Calculated properties

r2SCAN predicts that the point defect Fe_Ru in MgRuAs [P4/nmm, tetragonal] (1 in 8) has a substitution energy E_sub of 0.99 eV.

PET-OMat-S (machine-learned potential) gives the point defect Pb_Si in CaIrAl4Si2 [P4/mmm, tetragonal] (1 in 8) a substitution energy E_sub of 1.29 eV.

HSE06 predicts that a delafossite ScAgO2(11-20) slab [R-3m, rhombohedral] (6.4 Å film) has a calculated bandgap energy of 3.58 eV. In experiments on bulk ScAgO2 (R-3m), the optical gap is 3.8 eV (powder, diffuse reflectance).

r2SCAN predicts that the neutral point defect Rh_Ir in Ir4Rh5 [I4/mmm, tetragonal] (27-atom cell) has a mean radial displacement of the defect's first coordination shell (positive outward) of 0.005 Å and a displacement d_max of the most displaced host atom of 0.012 Å.

r²SCAN-L predicts that CdO [Fm-3m] has an electronic DOS in a window of about ±0.4 eV centered on the Fermi energy of 0.287 states/eV per atom.

MS-PBEl predicts that Pb2SnSSe2 [Imm2] (remark: doubtful: it includes the strain energy of another functional's geometry) has a ΔE_f of -0.42 eV atom⁻¹.

r2SCAN predicts that a 2D slab of V2MnBr6 [C2/m, monoclinic] (2 layers) (remark: not the ground state) has a maximum local spin moment of 4.525 μB.

MACE-MPA-0 (machine-learned potential) predicts that AlInGe2O7 [Imma] (remark: doubtful: the cell and its end members may not have kept one structure) has a mixing energy relative to In2Ge2O7 and Al2Ge2O7 in the Fd-3m structure of 1.215 meV per atom.

r2SCAN predicts that WMn2Ga [Fm-3m, cubic] has an electronic DOS in a window of about ±0.4 eV centered on the Fermi energy of 0.450 states/eV per atom, a spin polarisation of the electronic states near the Fermi level of -7.01 % and a maximum local spin moment of 3.322 μB.

PET-OMat-S+D3(BJ) (machine-learned potential) gives the neutral point defect Se_Te (site 1 of 3) in Cd3SeTe2 [P2, monoclinic] (24-atom cell, from the pure elements) a defect formation energy of -0.35 eV.

MS0 predicts that the neutral point defect Ti_Cu in Ti6CuZn [P4/mmm, tetragonal] (32-atom cell) has an electronic DOS in a window of about ±0.4 eV centered on the Fermi energy of 1.221 states/eV per atom.

rSCAN predicts that the (110) surface of antifluorite Mg2Ge [Fm-3m] (6.7 Å film) (remark: doubtful: the gap is so narrow that the bands may be crossed or inverted) has a calculated bandgap energy of 0.03 eV. Experiment gives bulk Mg2Ge (antifluorite, Fm-3m) a band gap of 0.54 eV (298 K, indirect).

r2SCAN gives the neutral point defect Te_Se in ordered ZnSe0.25Te0.75 [P-43m, cubic] (32-atom cell, from the pure elements) a defect formation energy of 0.43 eV.

HSE06 gives the point defect Br_S (site 3 of 4) in Cd4Zn3S4Se3 [R3m, rhombohedral] (1 in 12) a calculated largest E_g near the Fermi energy of 1.373 eV and a calculated gap between the highest occupied and lowest unoccupied levels of 0.000 eV.

PBEsol gives the (010) surface of Ag2Pd3Sn [C2/m] (8.3 Å film) a calculated bandgap energy of 0.00 eV.

r2SCAN predicts that the point defect Fe_Cu in MgCu4In [F-43m, cubic] (1 in 16) has an electronic DOS in a window of about ±0.4 eV centered on the Fermi energy of 0.406 states/eV per atom, a spin polarisation of the electronic states near the Fermi level of -4.88 %, a total magnetic moment per cell of 2.833 μB and a maximum local spin moment of 2.977 μB.